DFT results

- CoCu(11-20) (space group P-6m2), 8.6 Å thick: PBEsol work function Φ 4.6 eV
- ordered Zr0.5Hf0.5N(110) (space group P4/mmm), 6.8 Å thick: LDA work function Φ 2.5 eV
- Na2Pt(10-10) (space group P6_3/mmc), 4.2 Å thick: PBEsol work function Φ 2.0 eV
- Ta6C2N(11-20) (space group P312), 10.8 Å thick: PBE work function Φ 3.7 eV
- SrCu2Sb2(100) (space group P4/nmm), 9.0 Å thick: r²SCAN work function Φ 4.1 eV
- tantalum(IV) sulfide, neutral S monovacancy (V_{S}) in a sheet, biaxial strain ε∥ = +4%, cell size 36 atoms: WC (remark: doubtful) work function Φ 5.9 eV
- PtCuAl4(100) (space group I422), 12.3 Å thick: PBE work function Φ 4.3 eV
- NbWTe2S2, two-dimensional crystal: LDA work function Φ 5.2 eV
- WGeSi(110) (space group I4mm), 9.2 Å thick: rev-vdW-DF2 work function Φ 4.6 eV
- CsCl-type RuTi(110), 12.9 Å thick: BLYP work function Φ 4.1 eV
- NbMoS4 (space group C2/m), two-dimensional crystal, layer count 1: PBE+D3(BJ) work function Φ 6.0 eV
- NbSe2 (space group P63/mmc), sheet, 1 layer: LDA work function Φ 5.8 eV [measured: NbSe2 (P63/mmc): work function = 5.9 eV]
- TiWRu2(110) (space group P4/mmm), 10.4 Å thick: r²SCAN work function Φ 4.7 eV
- PdNiInSb, (100) thin film, thickness: approx. 7 Å, indexing: ordered cell: optB86b-vdW work function Φ 4.6 eV
- TaNiAl2 (space group I-4m2), (100) surface, 5.7 Å film: vdW-DF2 work function Φ 4.1 eV
- ZrTi2N3(110) (space group I4/mmm), 8.7 Å thick: PBEsol work function Φ 2.5 eV
- CuSe2 (space group Pa-3), (001) surface, 9.1 Å film: PBEsol work function Φ 5.1 eV
- ordered Hf0.5Zr0.5H2(010) (space group C2/m), 3.5 Å thick: PBE work function Φ 2.8 eV
- Ti3NbAl2C2(11-20) (space group P3m1), 6.1 Å thick: PBE work function Φ 3.3 eV
- PdAl2(111) (space group Fm-3m), 17.2 Å thick: PBEsol work function Φ 4.1 eV
- CoNi (space group R-3m), (10-10) surface, 5.6 Å film: PBEsol work function Φ 4.8 eV
- NbMo5(100) (space group P2/m), 11.0 Å thick: PBEsol work function Φ 3.5 eV
- HfTiRuCu (space group P4mm), (110) surface, 8.8 Å film: PBE work function Φ 4.1 eV
- NiAgAl2(11-20) (space group R-3m), 8.4 Å thick: r2SCAN+rVV10 work function Φ 4.4 eV